Simulation summary

[DFT (LDA)] Al₂NP in P4̄m2, #115: formation energy = -0.96 eV per atom
[PW91] TiBiAl₂O₆ in R3, #146: net magnetic moment = 0.10 μB per atom
[EAM (force field)] Fe₂PdPt₃Ni₂ in Cmmm, #65 (remark: without LO-TO splitting): highest zone-center phonon frequency = 251 cm⁻¹
[DFT-PBE] Pb₃SSe₂ in P3̄m1, #164: lowest optical phonon at the zone centre (negative if imaginary) = 39.99 cm⁻¹
[PET-OMat-S (machine-learned potential)] Au₂Br₃ in R3̄c, #167 (remark: without LO-TO splitting): highest zone-center phonon frequency = 152 cm⁻¹
[DFT-PBE] cristobalite-type BPO4 in I-4, -1.5% uniaxial strain along [110]: lattice constant a = 4.402 Å, lattice constant c = 6.743 Å, density = 2.689 g/cm³, mean distance to the nearest neighbour = 1.484 Å, shortest distance from O to its first shell of neighbours = 1.472 Å, longest distance from O to its first shell of neighbours = 1.543 Å [observed: unstrained BPO4 (H0_7, I-4): a = 4.341, c = 6.653 Å; unstrained BPO4 (high-cristobalite type, I-4): density 2.76 g/cm³ (flotation)]
[DFT-r2SCAN] Nb₃W₃Al₂ in Pmm2, #25: density = 11.27 g/cm³, mean distance to the nearest neighbour = 2.591 Å, lattice constant a = 5.019 Å, lattice constant b = 5.110 Å, lattice constant c = 5.079 Å, mean distance from the W site to its 14 nearest neighbours = 2.942 Å
[PET-OMAD-S (machine-learned potential)] α-MoSi2 in I4/mmm, at 12 GPa (remark: without LO-TO splitting): highest zone-center phonon frequency = 444 cm⁻¹ [observed: MoSi2 (I4/mmm) at ambient pressure: highest zone-centre phonon 440 cm⁻¹ (Raman scattering)]
[vdW-DF] YAg4In in F-43m, -1.5% biaxial strain in the (001) plane (remark: doubtful): density of states within about 0.2 eV of the Fermi level = 0.085 states/eV per atom
[MACE-MPA-0 (machine-learned potential)] TaNbO₅ in Cmcm, #63: volume = 19.3 Å³ per atom
[PET-OMAD-S (machine-learned potential)] PtCuAl3 in P3m1: bulk modulus = 120 GPa
[rVV10] Sn₃BrI₅ in P3m1, #156: density = 4.892 g/cm³, mean distance to the nearest neighbour = 3.191 Å, lattice constant a = 4.509 Å, lattice constant c = 20.64 Å, mean distance from the Sn site to its 6 nearest neighbours = 3.201 Å
[DFT-PBE] WMoO6 in P4cc: theoretical smallest direct gap = 0.834 eV
[DFT (LDA)] MgSc₄CdAl₂ in R3̄m, #166, (101̄0) in-plane biaxial strain of -3%: volume = 18.7 Å³ per atom
[DFT-PBE] PbCd₂Se₃ in P3̄m1, #164: shear modulus (Hill average) = 24.61 GPa, Young's modulus (Hill average) = 64.30 GPa, elastic constant C11 = 86.60 GPa, elastic constant C12 = 39.16 GPa, elastic constant C13 = 40.55 GPa, elastic constant C33 = 85.09 GPa
[HSE06@PBE] anti-Ruddlesden–Popper Ca₄As₂O: theoretical smallest direct gap = 2.366 eV